First-principles data

formula	space group	system	functional	remark	cell volume per atom [Å³/atom]	expt.
malayaite (CaSnSiO5)	-	-	AM05	-	12.3	volume 12.13 Å³/atom (300 K, diffraction)
pyrite-type ZnS2	-	-	r2SCAN0	-	17.5	-
full-Heusler Pd2HfIn	-	-	PBE0	-	17.6	-
Ba2HgS5	Pnma, #62	-	B3LYP	-	30.0	volume 27.67 Å³/atom (293 K, diffraction)
K2CuNbS4	Fddd, #70	-	LAK	-	26.7	volume 26.50 Å³/atom (diffraction)
wurtzite ZnS	P63mc	-	revPBE	-	20.7	volume 19.81 Å³/atom (diffraction)
farringtonite Mg3(PO4)2	P21/c, #14	-	LDA	-	11.8	volume 10.99 Å³/atom (diffraction)
orthorhombic perovskite NaOsO3	-	-	rev-vdW-DF2	-	10.9	-
cotunnite-type SnCl2	-	-	vdW-DF2	-	29.3	volume 26.49 Å³/atom (diffraction)
C14 HfMn2	P63/mmc	-	MACE-MPA-0 (a learned potential that was trained on PBE), at its own relaxed structure and not DFT's	-	14.2	volume 14.79 Å³/atom (diffraction)
MgCu2-type CaAl2	-	-	MACE-MPA-0 (a learned potential that was trained on PBE), at its own relaxed structure and not DFT's	-	21.2	volume 21.49 Å³/atom (diffraction)
Bi2MnTe4	R-3m, #166	-	rev-vdW-DF2	-	31.6	volume 31.69 Å³/atom (diffraction)
Hg3AsS4Cl	P63mc, #186	-	PBE0	-	26.3	-
AlVTe2O8	P21/c, #14	-	rev-vdW-DF2	-	12.9	volume 13.05 Å³/atom (298 K, diffraction)
Ni3TeO6	R3, #146	-	HSEsol	-	10.1	volume 10.34 Å³/atom (diffraction)
GdAlO3 perovskite	Pnma	-	HSE06+D3	-	10.1	volume 10.38 Å³/atom (295 K, diffraction)
L21 Ru2MnSi	-	-	rVV10	-	13.1	-
c-Si	-	-	r2SCAN+rVV10	-	20.1	volume 20.02 Å³/atom (diffraction)
triclinic CuWO4	P-1, #2	-	BEEF-vdW	-	12.1	volume 11.02 Å³/atom (diffraction)
scheelite-type HfGeO4	-	-	HSEsol	-	10.1	volume 10.34 Å³/atom (diffraction)
rutile MgF2	-	on the r2SCAN structure	AFQMC	in a supercell of 12 atoms, carried to the infinite crystal by the RPA	10.9	volume 10.73 Å³/atom (diffraction)
Li2ZnSnSe4	Pc, #7	-	HSE06+D3	-	23.4	volume 24.45 Å³/atom (296 K, diffraction)
perovskite KZnF3	Pm-3m	-	PBEsol	-	13.3	volume 13.29 Å³/atom (diffraction)
LiGaO2	Pna21, #33	-	AM05	-	10.9	volume 10.75 Å³/atom (diffraction)